Computed values

When Zn3SeTe2 [P3m1] is calculated with SevenNet-0 (machine-learned potential), the shear modulus (Hill average) is 16.71 GPa, the Young's modulus (Hill average) is 44.68 GPa, the elastic constant C11 is 68.29 GPa, the elastic constant C12 is 37.27 GPa, the elastic constant C13 is 30.10 GPa and the elastic constant C33 is 80.33 GPa.
When HgF [F-43m] is calculated with LDA (remark: doubtful: it includes the strain energy of another functional's geometry), the energy relative to the I4/mmm structure is 441.4 meV/atom.
We ran PBE on CdHgZnTe3 [P3m1] and found that its volume is 34.1 Å³ per atom.
We ran PBEsol on InGaB2N4 [P3m1] and found that its hole mass (harmonic mean over directions) is 0.679 m_e.
We ran PBEsol on SnHgSeTe [Pmm2] (-2% uniaxial strain along [001]) and found that its volume is 27.2 Å³ per atom.
We ran PBEsol on TaNbCN [P3m1] (+1.5% uniaxial strain along [0001], other dimensions held) and found that its density of states within about 0.2 eV of the Fermi level is 0.595 states/eV per atom, its mean Fermi velocity is 3.728 10⁵ m/s, its energy relative to the unstrained cell is 3.797 meV/atom and its uniaxial stress, positive in tension is 6.379 GPa.
When Sr3Mo2O9 [R-3c] (at 3 GPa) is calculated with LDA, the lattice constant a is 9.487 Å, the lattice constant c is 13.06 Å, the density is 5.860 g/cm³, the mean distance to the nearest neighbour is 2.023 Å, the shortest distance from Mo to its first shell of neighbours is 1.788 Å and the longest distance from Mo to its first shell of neighbours is 1.788 Å.
When Ge4SSeTe2 [Pm] (-1% biaxial strain in the (001) plane) is calculated with rev-vdW-DF2, the longest distance from Te to its first shell of neighbours is 2.846 Å and the strain normal to the (001) plane is 0.526 %.
When BN [Fmm2] is calculated with LDA, the theoretical smallest direct gap is 4.359 eV. In the lab, BN (hexagonal layered, P63/mmc) shows a smallest direct gap of 6.36 eV (film, 300 K, photocurrent excitation spectroscopy).
When RbF [F-43m] is calculated with PBE, the bulk modulus is 18 GPa. As measured, RbF (Fm-3m) has a bulk modulus of 26.7 GPa (ultrasonic).
When a sheet of MoReS3Se (-0.5% biaxial strain in its plane) is calculated with PBE, the mean distance to the nearest neighbour is 2.417 Å, the height between the outermost atoms is 3.456 Å, the shortest distance from Re to its first shell of neighbours is 2.374 Å and the longest distance from Re to its first shell of neighbours is 2.519 Å.
When Li2VNbO6 [R-3] (on the lattice of Li2TaNbO6) is calculated with PBE+U, the theoretical smallest direct gap is 1.424 eV.
When 2H-SiGe (+2.4% uniaxial strain along [11-20]) is calculated with revPBE, the energy relative to the unstrained cell is 5.462 meV/atom and the uniaxial stress, positive in tension is 3.212 GPa.
When In2ScAlN4 [Cm] is calculated with PBE, the bulk modulus is 140 GPa.
We ran LDA on Ti3CoSi8 [Pm-3m] (remark: doubtful: it includes the strain energy of another functional's geometry) and found that its formation energy is -0.20 eV per atom.
When Ga2InN3 [R3] is calculated with r2SCAN, the hole mass (harmonic mean over directions) is 0.344 m_e.
When Cd2AuAg [Fm-3m] is calculated with r2SCAN, the formation energy is -0.16 eV per atom.
When CdS [P6_3/mmc] is calculated with SevenNet-0 (machine-learned potential), the energy relative to the wurtzite structure is 163.0 meV/atom.
We ran PBEsol on MnFe2 [C2/m] (-0.75% biaxial strain in the (001) plane) and found that its net magnetic moment is 0.00 μB per atom.
When Ca3Sn2Te7 [I4/mmm] (at 2 GPa) is calculated with r2SCAN, the volume is 33.1 Å³ per atom.
When InBi [F-43m] is calculated with PBEsol (remark: doubtful), the density of states within about 0.2 eV of the Fermi level is 0.101 states/eV per atom.
When SrHfO3 [P4/mbm] is calculated with PBEsol, the theoretical band gap is 3.63 eV. When SrHfO3 (cubic perovskite, Pm-3m) is measured, the band gap is 6.1 eV.
When tetragonal SrC2 (+3% uniaxial strain along [001], other dimensions held) is calculated with HSE06@PBE, the theoretical smallest direct gap is 3.732 eV.
When a sheet of ScGeBiS4 is calculated with r2SCAN, the mean electron effective mass is 0.48 electron masses.
When SnSi3O8 [Immm] is calculated with HSE06, the theoretical band gap is 5.54 eV.
We ran PBEsol on LaYAl2O6 [P4/mmm] (-0.8% uniaxial strain along [001]) and found that its lowest optical phonon at the zone centre (negative if imaginary) is -152.7 cm⁻¹.
We ran HSE06@PBE on Sn3SiC4 [P-43m] (+1.6% biaxial strain in the (001) plane, other dimensions held) and found that its theoretical smallest direct gap is 2.318 eV.
When TaW [Cmmm] is calculated with PBE, the volume is 17.0 Å³ per atom.
We ran r2SCAN on Hg2AuBi [F-43m] and found that its volume is 24.1 Å³ per atom.
We ran PBEsol on ScNbO4 [P2_1] (remark: without LO-TO splitting) and found that its highest zone-center phonon frequency is 785 cm⁻¹.
When Rb4VS4 [P-43m] (-1% biaxial strain in the (110) plane) is calculated with PBE, the volume is 33.1 Å³ per atom.
We ran HSE06@PBE on HfWO5 [Pmm2] and found that its theoretical smallest direct gap is 1.331 eV.